{"compound": "CsCl-type ruthenium monoaluminide", "system": "+2.4% uniaxial strain parallel to [110]", "expt.": "unstrained RuAl (Pm-3m): volume 13.39 Å³/atom (diffraction)", "method": "BLYP", "mean atomic volume [Å^3/atom]": 14.2}
{"compound": "Na3CuI4", "space_group": "R-3m, #166", "system": "at a pressure of 1 GPa", "method": "DFT-PBE", "cell parameter a [Å]": 4.364, "unit-cell edge length c [Å]": 43.80, "density [g cm⁻³]": 4.415, "mean nearest-neighbor separation [Å]": 3.079, "minimum first-shell distance around I [Å]": 2.937, "longest I bond length in the first coordination shell [Å]": 3.192}
{"compound": "GaAlAs2", "space_group": "P3m1", "system": "+1.5% biaxial strain in the (0001) plane", "method": "PET-OMAD-S+D3(BJ) (machine-learned potential)", "mean atomic volume [Å^3/atom]": 22.6}
{"compound": "CoNi3Cu2Sn6", "space_group": "P-3m1, #164", "method": "DFT (LDA)", "mean atomic volume [Å^3/atom]": 16.7}
{"compound": "ordered AlAs0.875Sb0.125", "space_group": "Pm, #6", "system": "+2.4% uniaxial strain parallel to [010]", "method": "DFT-r2SCAN", "mean atomic volume [Å^3/atom]": 23.9}
{"compound": "LiCu2Zn", "space_group": "P4/mmm, #123", "method": "SevenNet-l3i5 (machine-learned potential)", "mean atomic volume [Å^3/atom]": 12.8}
{"compound": "ordered Ga0.5Al0.5P", "space_group": "P3m1, #156", "method": "DFT-PBEsol", "lowest q = 0 optical phonon frequency ν_opt (minus sign if imaginary) [cm⁻¹]": 54.54, "ε_∞ (isotropic average)": 9.421, "n_avg (long-wavelength limit, mean over directions)": 3.069}
{"compound": "ordered Zn0.5Hg0.5Se0.5Te0.5", "space_group": "Pmm2, #25", "method": "DFT (LDA)", "bulk modulus B [GPa]": 56}